{"formula": "AlScO3", "sg": "C2/m, no. 12", "xc": "MACE-MPA-0 (machine-learned potential)", "volume [Å³/atom]": 11.6, "experiment": "AlScO3 (Pnma): volume = 9.30 Å³/atom (283 K, diffraction)"}
{"formula": "InGa3N2As2", "sg": "Pm, no. 6", "xc": "PBE", "volume [Å³/atom]": 18.5}
{"formula": "KCuO", "sg": "I4/mmm, no. 139", "xc": "PET-OMAD-S (machine-learned potential)", "volume [Å³/atom]": 19.3, "experiment": "volume = 19.82 Å³/atom (diffraction)"}
{"formula": "GeSi8C3", "sg": "Cm, no. 8", "case": "ε_[001] = -1%, uniaxial", "xc": "GFN1-xTB (tight binding)", "volume [Å³/atom]": 17.1}
{"formula": "Ba3SrMn2O6", "sg": "Cc, no. 9", "xc": "PBE+U", "volume [Å³/atom]": 17.9}
{"formula": "Sr3MnGe2O9", "sg": "C2/c, no. 15", "xc": "PBE+U", "volume [Å³/atom]": 16.6}
{"formula": "Ag3Cu2NiSn2", "sg": "Amm2, no. 38", "case": "ε_biax = -0.75% in the (010) plane", "xc": "PET-OMat-S (machine-learned potential)", "volume [Å³/atom]": 16.7}
{"formula": "Sn2PbSi5", "sg": "Cmm2, no. 35", "xc": "LDA", "volume [Å³/atom]": 24.3}
{"formula": "Cs3HI2", "sg": "P4/mmm, no. 123", "xc": "LDA", "volume [Å³/atom]": 50.0}
{"formula": "zincblende cadmium(II) sulfide", "sg": "F-43m, no. 216", "xc": "PBE", "volume [Å³/atom]": 25.9, "experiment": "volume = 24.81 Å³/atom (diffraction)"}
{"formula": "GeSi2O6", "sg": "C2, no. 5", "xc": "PBE", "volume [Å³/atom]": 13.7}
{"formula": "Cd4Mg2S3Se3", "sg": "P3m1, no. 156", "xc": "r²SCAN", "volume [Å³/atom]": 26.3}
{"formula": "MgBe2N2", "sg": "P-3m1, no. 164", "xc": "r²SCAN", "volume [Å³/atom]": 7.6, "experiment": "volume = 7.70 Å³/atom (diffraction)"}
{"formula": "SnGeSi", "sg": "P-3m1", "case": "-2.25% uniaxial strain along [11-20]", "xc": "PET-OMAD-S (machine-learned potential)", "volume [Å³/atom]": 25.1}
{"formula": "Cs2PbSnBr6", "sg": "Fm-3m, no. 225", "case": "ε_[001] = +1.6%, uniaxial", "xc": "PBEsol", "volume [Å³/atom]": 39.8}
{"formula": "rutile titania", "case": "ε_biax = -1% in the (001) plane", "xc": "GFN1-xTB (tight binding)", "volume [Å³/atom]": 9.1, "experiment": "unstrained TiO2 (P42/mnm): volume = 10.41 Å³/atom (diffraction)"}
{"formula": "MgZnSn2O6", "sg": "R3, no. 146", "case": "ε_biax = +1.5% in the (0001) plane", "xc": "PBEsol", "volume [Å³/atom]": 11.6}
{"formula": "TiSnS4", "sg": "P-4m2, no. 115", "xc": "PBEsol", "volume [Å³/atom]": 19.9}
{"formula": "cubic barium titanium oxide", "sg": "Pm-3m, no. 221", "xc": "PBE", "volume [Å³/atom]": 13.2, "experiment": "volume = 12.86 Å³/atom (diffraction)"}
{"formula": "wurtzite aluminium antimonide", "xc": "vdW-DF-C09", "volume [Å³/atom]": 29.7, "experiment": "AlSb (F-43m): volume = 28.86 Å³/atom (diffraction)"}
{"formula": "rocksalt yttrium monoselenide", "xc": "PBEsol", "volume [Å³/atom]": 23.0, "experiment": "volume = 23.19 Å³/atom (diffraction)"}
{"formula": "manganese monosulfide", "sg": "R-3m, no. 166", "xc": "r²SCAN", "volume [Å³/atom]": 17.2, "experiment": "MnS (F-43m): volume = 21.95 Å³/atom (diffraction)"}
{"formula": "rutile tungsten(IV) oxide", "sg": "P42/mnm, no. 136", "xc": "r²SCAN", "volume [Å³/atom]": 11.1, "experiment": "WO2 (P21/c): volume = 11.09 Å³/atom (diffraction)"}
{"formula": "SnPF", "sg": "P3m1, no. 156", "xc": "PBE+D3(BJ)", "volume [Å³/atom]": 20.3}